Simulation summary

formula & symmetry & case & observed & functional & result \\
\hline
B$_5$N$_4$As & No. 44 & - & - & PET-MAD-S 1.6 (machine-learned potential) & volume 7.1 Å³/atom \\
Sr2WAgO6 & C2/m & +1.2% uniaxial strain along [001] & - & AM05 & density of states within about 0.2 eV of the Fermi level 0.318 states/eV per atom \\
Rb$_2$Pt$_3$S$_4$ & No. 69 & -2% equibiaxial strain in (001) & - & DFT-LDA & mean electron mass 0.78 m_e \\
InAl5P6 & C222 & -1.5% biaxial strain in the (001) plane & - & r2SCAN meta-GGA & hole mass (harmonic mean over directions) 0.374 m_e; energy relative to the unstrained cell 4.135 meV/atom; mean in-plane stress, positive in tension -2.082 GPa \\
V3Pd2Pt & P4/mmm & - & - & RPA@r2SCAN & energy of formation -0.38 eV/atom \\
rock-salt YSe & - & - & volume 23.19 Å³/atom (diffraction) & SOGGA11 & volume 23.8 Å³/atom \\
ZrMnRhGe & No. 216 & lattice fixed to that of TiMnRhGe & - & BEEF-vdW & net moment 0.00 μB/atom \\
MgHf2Ni9 & P4/mmm & - & - & DFT (PBEsol) & volume 12.1 Å³/atom \\